wolframite-type GaTaO4 [#13] by MACE-MPA-0 (machine-learned potential) => formation energy -2.60 eV per atom
Hf3Si3N8 [#174] by PBEsol => bulk modulus B 159 GPa
Os [#194], biaxial ε∥ = +0.75%, (0001) plane by PET-OMat-S (machine-learned potential) => energy difference ΔE with respect to the unstrained lattice 3.711 meV per atom, average in-plane normal stress (+ tensile, − compressive) 5.418 GPa
ZrSn3S4Se4 [#156], biaxial ε∥ = +2.4%, (0001) plane by optB86b-vdW => electron effective mass m* 0.51 m_0
CsCoF3 [#5] by PBE+U => formation energy -2.64 eV per atom
wurtzite GaSb [#186] by PET-OMat-S (machine-learned potential) => softest optical mode frequency at q = 0 (negative if unstable) 39.82 cm⁻¹
demicheleite-(Cl) (BiSCl) by HSE06@PBE => computed VBM–CBM gap 2.42 eV; vs lab value: band gap = 1.89 eV (experimental value quoted from Springer Materials)
TaRuS4 [#14], under an applied pressure of 5 GPa by PBEsol => computed VBM–CBM gap 0.00 eV
InS, sheet by PBEsol => valence band maximum below the vacuum level 5.75 eV
Ho3Co11C4 [#191] by PBE => average volume per atom 11.4 Å^3/atom
ordered Ga0.25Al0.75Sb [#38] by PBEsol => bulk modulus B 53 GPa
tetragonal WSi2, (001) biaxial strain, ε∥ = -1.5%, ε⊥ = 0 by PET-OMat-S (machine-learned potential) => softest optical mode frequency at q = 0 (negative if unstable) 273.9 cm⁻¹
NbS2 [#164], biaxial ε∥ = +3%, (0001) plane by GFN1-xTB (tight binding) => density of states within about 0.2 eV of the Fermi energy 1.252 states/eV per atom, mean carrier speed at the Fermi energy 1.719 10⁵ m/s, average in-plane normal stress (+ tensile, − compressive) 3.292 GPa
Na2H4NiSe2O10 [#2], (100) biaxial strain, ε∥ = +2%, ε⊥ = 0 by PBE => highest spin magnetic moment among all atomic sites 1.610 Bohr magnetons, energy difference ΔE with respect to the unstrained lattice 1.905 meV per atom, average in-plane normal stress (+ tensile, − compressive) 1.760 GPa
Sc3GaAlN5 [#160] by PBE => formation energy -1.32 eV per atom
SrHfO3 [#160] by PET-OMAD-S (machine-learned potential) => average volume per atom 13.8 Å^3/atom
Ge2SbScTe5 [#156] by PBEsol => computed lowest direct band-gap energy E_dir 0.431 eV
BiTe [#225], biaxial ε∥ = +1%, (110) plane by GFN1-xTB (tight binding) => average volume per atom 30.7 Å^3/atom; vs lab value: unstrained BiTe (Fm-3m): volume = 33.85 Å³/atom (diffraction)
CuO [#131], biaxial ε∥ = +0.8%, (001) plane by r²SCAN => density of states within about 0.2 eV of the Fermi energy 0.534 states/eV per atom, mean carrier speed at the Fermi energy 3.089 10⁵ m/s, energy difference ΔE with respect to the unstrained lattice 0.696 meV per atom, average in-plane normal stress (+ tensile, − compressive) 1.530 GPa
Ba2ZnWO6 [Fm-3m] by PBE => computed VBM–CBM gap 3.05 eV
Y7AlN8 [#8] by PBEsol => harmonic mean of the directional hole effective masses 0.447 m_0
NbW3 [#123], shear strain of +3% between the [100] and [001] directions by LDA => computed VBM–CBM gap 0.00 eV
Cu3PS4 [#6] by PET-OMAD-S (machine-learned potential) => average volume per atom 17.0 Å^3/atom; vs lab value: Cu3PS4 (Pmn21): volume = 17.52 Å³/atom (diffraction)
VS2 [#205] by LDA (remark: doubtful: it includes the strain energy of another functional's geometry) => formation energy -0.76 eV per atom